Crystal  Symmetry  Case  Method  Remark  Result  experimental value
rhombohedral SnMn<sub>2</sub>NiO<sub>6</sub>  R3  -  BLYP  not the ground state  V/N 11.3 Å³/atom  -
Ti2ZrMoC4  P2/m  -  PET-MAD-S 1.6 (machine-learned potential)  -  V/N 10.9 Å³/atom  -
WSe3  P4/nmm  -  DFT-PBEsol  -  V/N 33.4 Å³/atom  -
monoclinic ordered Sn<sub>0.25</sub>Si<sub>0.75</sub>O<sub>2</sub>  C2/m  (010) in-plane biaxial strain of -2%  DFT-r2SCAN  -  hole effective mass m<sub>h</sub>* harmonically averaged over directions 1.286 m_e; energy relative to the unstrained structure 12.04 meV atom⁻¹; ⟨σ<sub>∥</sub>⟩ (tension positive) -10.93 GPa  -
InAl2P3  Imm2  on the lattice of InGa2P3  DFT-PBEsol  -  calculated lowest direct band-gap energy E<sub>dir</sub> 1.523 eV  -
orthorhombic CdAuGe<sub>8</sub>  Cmmm  -  RPBE  -  V/N 22.8 Å³/atom  -
tetragonal CsO<sub>2</sub>  I4/mmm  -  DFT-PBEsol  -  V/N 22.1 Å³/atom  volume 24.55 Å³/atom (diffraction)
tetragonal CoRuBi<sub>2</sub>O<sub>6</sub>  P4/mmm  -  DFT-PBEsol  -  V/N 11.6 Å³/atom  -
monoclinic ordered In<sub>0.5</sub>Ga<sub>0.5</sub>P  Cm  under 2 GPa pressure  DFT-PBEsol  -  V/N 22.0 Å³/atom  -
rhombohedral LaSbFe<sub>2</sub>O<sub>6</sub>  R3  -  PET-OMat-S (machine-learned potential)  -  lowest optical-branch frequency at the BZ center (negative for an imaginary mode) 63.10 1/cm  -
orthorhombic CoMg<sub>3</sub>Si<sub>2</sub>O<sub>8</sub>  Imma  -  PBE+U  -  V/N 9.9 Å³/atom  -
hexagonal VZrS<sub>4</sub>  P-6m2  (0001) in-plane biaxial strain of -0.5%  DFT-PBE  -  magnetic moment per atom 0.13 μ_B/atom  -
trigonal Au<sub>3</sub>CsO<sub>2</sub>  P-3m1  (10-10) in-plane biaxial strain of -1.5%  vdW-DF-cx  doubtful: it relaxed to a cell whose proportions differ from the given one's by over 8%  hole effective mass m<sub>h</sub>* harmonically averaged over directions 0.433 m_e; energy relative to the unstrained structure 1.357 meV atom⁻¹; ⟨σ<sub>∥</sub>⟩ (tension positive) -0.658 GPa  -
cubic Os<sub>2</sub>Co<sub>2</sub>O<sub>7</sub>  Fd-3m  -  PBE+U  -  largest local magnetic moment (spin contribution) 2.700 μ_B  -
monoclinic Mo<sub>4</sub>TaTi  P2/m  (001) in-plane biaxial strain of +0.75%  PET-OMAD-S (machine-learned potential)  -  energy relative to the unstrained structure 1.521 meV atom⁻¹; ⟨σ<sub>∥</sub>⟩ (tension positive) 2.127 GPa  -
Ta6CN2  P312  -  DFT-PBEsol  -  ΔE<sub>f</sub> -0.95 eV atom⁻¹  -
InGaAlSb3  P3m1  -  DFT-PBE  -  lattice parameter a 4.497 Å; unit-cell parameter c 11.04 Å; ρ<sub>calc</sub> 4.956 g/cm3; average nearest-neighbor distance ⟨d<sub>NN</sub>⟩ 2.722 Å; minimum first-shell coordination distance d<sub>min</sub> of Ga 2.702 Å; longest Ga–X distance (X = first-shell neighbor) 2.734 Å  -
WMoS2Se2  P-6m2  -  optB88-vdW  -  bulk elastic modulus 52 GPa  -
monoclinic Zn<sub>6</sub>S<sub>2</sub>Se<sub>3</sub>Te  Cm  -3.6% uniaxial deformation along [010], cell otherwise fixed  Stillinger-Weber (force field)  -  energy relative to the unstrained structure 13.36 meV atom⁻¹; uniaxial stress (tension positive) -5.463 GPa  -
AgTaO3  R-3c  +1.5% uniaxial strain along [0001], other dimensions held  DFT-PBEsol  -  m<sub>e</sub>* 0.45 m_e  -
3R-MoTe<sub>2</sub>  -  -  r2SCAN+rVV10  -  lowest optical-branch frequency at the BZ center (negative for an imaginary mode) 120.3 1/cm  -
SiO2  P3121  +2.4% biaxial strain in the (0001) plane  DFT-PBEsol  -  calculated VBM–CBM gap 5.61 eV  unstrained SiO2 (quartz, P3121): band gap 9.0 eV (approximate)
RuAsP  Pmn21  -1.5% uniaxial strain along [001]  PET-MAD-S 1.6+D3(BJ) (machine-learned potential)  -  energy relative to the unstrained structure 3.919 meV atom⁻¹; uniaxial stress (tension positive) -5.523 GPa  -
MgHgSeTe  Pmm2  on the lattice of MgMnSeTe  DFT-PBEsol  -  hole effective mass m<sub>h</sub>* harmonically averaged over directions 0.165 m_e  -
tetragonal Ga<sub>2</sub>CuAgSe<sub>4</sub>  I-4  -  SevenNet-l3i5 (machine-learned potential)  -  V/N 24.2 Å³/atom  -
vacancy-ordered double perovskite Cs2PtCl6  Fm-3m  -0.75% biaxial strain in the (001) plane  DFT-PBEsol  -  energy relative to the unstrained structure 0.320 meV atom⁻¹; ⟨σ<sub>∥</sub>⟩ (tension positive) -0.158 GPa  -
AsSbSe<sub>3</sub>  -  freestanding sheet  HSE06@PBE  doubtful  conduction band minimum below the vacuum level 4.39 eV  -
ordered AlTe<sub>0.5</sub>Se<sub>0.5</sub>  -  freestanding sheet  DFT-r2SCAN  -  hole effective mass m<sub>h</sub>* harmonically averaged over directions 0.253 m_e; average two-dimensional elastic modulus E<sub>2D</sub> 68.15 N/m  -
tetragonal NbYBa<sub>2</sub>O<sub>6</sub>  P4/mmm  -  MACE-MPA-0+D3(BJ) (machine-learned potential)  -  lowest optical-branch frequency at the BZ center (negative for an imaginary mode) -235.6 1/cm  -
monoclinic Ti<sub>2</sub>HfC<sub>3</sub>  C2/m  under uniaxial strain of +2% in the [100] direction  DFT-PBE  -  V/N 11.2 Å³/atom  -
orthorhombic SnSi<sub>2</sub>Ge<sub>3</sub>  C222<sub>1</sub>  -  revPBE  -  V/N 24.9 Å³/atom  -
rhombohedral VMn<sub>3</sub>Na<sub>2</sub>O<sub>8</sub>  R-3m  -  DFT-PBEsol  -  electronic DOS in a window of about ±0.4 eV centered on the Fermi energy 0.494 states/eV per atom; near-E<sub>F</sub> spin polarization 7.28 %; largest local magnetic moment (spin contribution) 2.459 μ_B  -